DFT results

Compound & Space group & Case & Method & Result & measured \\
\hline
Hg$_6$Si$_2$O$_7$ & C2/m, monoclinic & - & DFT-PBEsol & lattice constant a 11.79 Å; lattice constant b 7.615 Å; lattice constant c 6.043 Å; density 9.012 g/cm³; mean distance to the nearest neighbour 1.838 Å; β of the conventional cell 111.3 ° & a = 11.755, b = 7.678, c = 5.991 Å (single crystal, single-crystal X-ray diffraction, on the paper's own axes), density 9.13 g/cm³ (edgarbaileyite, X-ray density) \\
Y5V2O12 & C2/m & - & PBE+U & lattice constant a 12.22 Å; lattice constant b 5.783 Å; lattice constant c 7.323 Å; β of the conventional cell 107.5 ° & - \\
Ga4TeSeS2 & P3m1 & -1% biaxial strain in the (0001) plane & PBE+D3(BJ) & lattice constant a 3.738 Å; lattice constant c 15.92 Å; density 4.739 g/cm³; mean distance to the nearest neighbour 2.442 Å; shortest distance from Te to its first shell of neighbours 2.595 Å; longest distance from Te to its first shell of neighbours 2.595 Å & - \\
ordered Sn$_{0.3125}$Ge$_{0.4375}$Si$_{0.25}$ & P3m1, trigonal & - & DFT-PBEsol & lattice constant a 4.140 Å; lattice constant c 27.44 Å; density 4.949 g/cm³; mean distance to the nearest neighbour 2.495 Å; shortest distance from Si to its first shell of neighbours 2.403 Å; longest distance from Si to its first shell of neighbours 2.610 Å & - \\
TiSnS$_4$ & Imma, orthorhombic & at 2 GPa & DFT-PBEsol & lattice constant a 6.776 Å; lattice constant b 7.192 Å; lattice constant c 9.979 Å; density 4.027 g/cm³; mean distance to the nearest neighbour 2.444 Å; shortest distance from Sn to its first shell of neighbours 2.527 Å & - \\
CuAlAsCl & R3m, rhombohedral & +1.2% (0001) biaxial strain & DFT-PBEsol & lattice constant a 4.001 Å; lattice constant c 18.71 Å; density 3.858 g/cm³; mean distance to the nearest neighbour 2.326 Å; shortest distance from Al to its first shell of neighbours 2.347 Å; longest distance from Al to its first shell of neighbours 2.413 Å & - \\
Ba2SrTi3O9 & Amm2 & - & DFT-PBEsol & lattice constant a 3.940 Å; lattice constant b 5.626 Å; lattice constant c 16.90 Å; density 5.760 g/cm³; mean distance to the nearest neighbour 2.068 Å & - \\
Al8As7Sb & Pm & - & DFT-PBEsol & lattice constant a 9.670 Å; lattice constant b 4.051 Å; lattice constant c 9.670 Å; density 3.784 g/cm³; mean distance to the nearest neighbour 2.470 Å; β of the conventional cell 92.94 ° & - \\
AlGa$_2$P$_3$ & I$\bar{4}$m2, tetragonal & +1% (001) biaxial strain & DFT-PBEsol & lattice constant a 3.893 Å; lattice constant c 16.18 Å; density 3.514 g/cm³; mean distance to the nearest neighbour 2.367 Å; shortest distance from Al to its first shell of neighbours 2.370 Å; longest distance from Al to its first shell of neighbours 2.370 Å & - \\
TaVO5 & Pm & - & DFT (LDA) & lattice constant a 3.739 Å; lattice constant b 3.604 Å; lattice constant c 6.290 Å; mean distance from the V site to its 6 nearest neighbours 1.882 Å & - \\
Pt$_6$TiSi$_2$ & P$\bar{6}$, hexagonal & - & DFT-r2SCAN & lattice constant a 6.678 Å; lattice constant c 3.495 Å; density 15.68 g/cm³; mean distance to the nearest neighbour 2.489 Å; shortest distance from Ti to its first shell of neighbours 2.491 Å; longest distance from Ti to its first shell of neighbours 2.719 Å & - \\
Ta2O5 & Pmm2 & +3% biaxial strain in the (100) plane & DFT-PBE & lattice constant a 3.845 Å; lattice constant b 7.639 Å; lattice constant c 6.418 Å; density 7.786 g/cm³; mean distance to the nearest neighbour 1.941 Å; shortest distance from O to its first shell of neighbours 1.904 Å & unstrained Ta2O5 (phase not stated): density 8.2 g/cm³ (given as specific gravity) \\